DFT results

* AuGeAs2 (C2/m): r2SCAN meta-GGA volume 20 Å³ per atom
* α-GeTe (R3m), +1.5% shear strain between [0001] and [1-100]: HISS+SOC calculated band gap 0.7 eV [lab value: unstrained GeTe (distorted rock salt, R3m): band gap = 0.6 eV]
* AuInSb (R-3m): WC density of states within about 0.2 eV of the Fermi level 0.401 states/eV per atom
* ZrRh<sub>2</sub>Zn (Fm-3m, No. 225), cell parameters taken from TiRh<sub>2</sub>Zn: r2SCAN meta-GGA density of states within about 0.2 eV of the Fermi level 0.175 states/eV per atom, mean Fermi velocity 5.478 10⁵ m/s, Drude plasma energy (mean over directions) 3.238 eV, resistivity times mean free path, ρλ (mean over directions) 30.44 10⁻¹⁶ Ω m²
* Ba<sub>8</sub>ZnCd<sub>3</sub> (C2/m, No. 12): HISS density of states within about 0.4 eV of the Fermi level 0.874 states/eV per atom, energy of mixing from Ba2Zn and Ba2Cd in the I4/mmm structure 2.252 meV/atom
* TiNb<sub>2</sub>N (P4/nmm, No. 129): HSE06 hybrid DFT density of states within about 0.2 eV of the Fermi level 0.474 states/eV per atom
* CdHg<sub>3</sub>ZnS<sub>5</sub> (R3m, No. 160): r2SCAN meta-GGA calculated band gap 0.3 eV
* SiSn (Cm, No. 8): DFT (PBEsol) calculated band gap 0.0 eV
* ZrTi<sub>3</sub>Si<sub>4</sub> (Pm, No. 6): DFT (PBEsol) energy of formation -0.9 eV per atom
* KZrO3 (C2/m): r2SCAN meta-GGA mean electronic relative permittivity 3.641, long-wavelength refractive index (mean over directions) 1.908
* half-Heusler TiPdSn (F-43m, No. 216): HSE06 hybrid DFT lowest optical phonon at the zone centre (negative if imaginary) 196.3 cm⁻¹
* RbAgSi<sub>2</sub> (P4/mmm, No. 123): AM05 (remark: without LO-TO splitting) top optical phonon 680 cm⁻¹
* Mg<sub>2</sub>Y<sub>2</sub>HgAu<sub>3</sub> (I4mm, No. 107): DFT (PBEsol) (remark: without LO-TO splitting) top optical phonon 229 cm⁻¹
* TeO<sub>2</sub> (Fdd2, No. 43): DFT (PBEsol) (remark: doubtful: it relaxed to a cell whose proportions differ from the given one's by over 8%) static permittivity 19 [lab value: TeO2 (P41212): static permittivity = 23.4 (single crystal, 298 K)]
* TlGeSbCl<sub>6</sub> (P312, No. 149): r2SCAN meta-GGA lowest optical phonon at the zone centre (negative if imaginary) -115.2 cm⁻¹, mean electronic relative permittivity 3.900, long-wavelength refractive index (mean over directions) 1.975
* Ca2GaAl (R3m), on the lattice of Ba2GaAl: rVV10 mean distance to the nearest neighbour 2.900 Å, mean distance from the Ca site to its 6 nearest neighbours 3.310 Å